Formula & Symmetry & Case & Functional & Remark & Result & observed \\
\hline
scandium bismuth aluminum oxide (ScBi2AlO6) & No. 187 & - & MACE-MPA-0+D3(BJ) (machine-learned potential) & - & G_VRH 45.14 GPa; E_VRH 122.2 GPa; C11 173.7 GPa; C12 121.8 GPa; C13 111.3 GPa; C33 214.5 GPa & - \\
CdCl2-type nickel chloride & - & biaxially strained by +1% in the (0001) plane & LDA & - & maximum spin magnetic moment on a single atom 1.357 Bohr magnetons; total energy per atom referenced to zero strain 1.574 meV/atom; ⟨σ_∥⟩ (tension positive) 1.389 GPa & unstrained NiCl2 (CdCl2 type, R-3m): ordered moment 2.11 μB (for Ni) \\
Na2ClBr & No. 123 & - & MACE-MPA-0 (machine-learned potential) & - & formation energy from the elements -1.6 eV per atom & - \\
moncheite (platinum ditelluride) & - & under 4.5 GPa & LDA & - & V/N 23 Å³/atom & PtTe2 (P-3m1) at ambient pressure: volume 24.43 Å³/atom (diffraction) \\
MgGeSi & R3m & - & PET-OMAD-S (machine-learned potential) & - & V/N 20 Å³/atom & - \\
B7N6P & No. 119 & - & PET-OMAD-S (machine-learned potential) & without LO-TO splitting & highest optical phonon frequency at Γ 1189 cm⁻¹ & - \\
BiScO3 (bismuth scandate) & No. 62 & - & GGA-PBEsol & - & V/N 13 Å³/atom & BiScO3 (C2): volume 13.73 Å³/atom (diffraction) \\
tin hafnium oxide (SnHfO4) & No. 65 & in the SnGeO4 lattice & LDA & - & calculated direct band gap 3.310 eV & - \\
CsRb3I2Br2 & No. 139 & - & rSCAN & doubtful: it includes the strain energy of another functional's geometry & formation energy from the elements -1.9 eV per atom & - \\
yttrium vanadium arsenide (YVAs2) & No. 123 & (001)-plane biaxial strain: +3%, cell clamped out of plane & GGA-PBEsol & - & DOS near E_F (about ±0.4 eV) 0.822 states/eV per atom; maximum spin magnetic moment on a single atom 2.002 Bohr magnetons; total energy per atom referenced to zero strain 24.73 meV/atom; ⟨σ_∥⟩ (tension positive) 6.086 GPa & - \\
SrCu2B2O6 & I4/mcm & +2% biaxial strain in the (100) plane & mBJ & not the ground state; doubtful & maximum spin magnetic moment on a single atom 0.754 Bohr magnetons & - \\
cesium tin sulfide (Cs4SnS4) & No. 215 & ε_[110] = +0.75%, uniaxial & HSE06@PBE & - & calculated band-gap energy 3.2 eV & - \\